DFT results

YRu3B2 (P6/mmm, No. 191) was studied in PBEsol, where its lattice parameter a equals 5.452 Å and its cell parameter along the c axis equals 2.996 Å. When YRu3B2 (P6/mmm) is measured, a = 5.483, c = 3.022 Å (295 K, powder X-ray diffraction). N substituting for O (3-fold site) in ZnSnO2 (Pm) (6.25% N) was studied in PBE, where its computed max. energy gap near E_F equals 0.282 eV and its computed HOMO-LUMO gap equals 0.035 eV.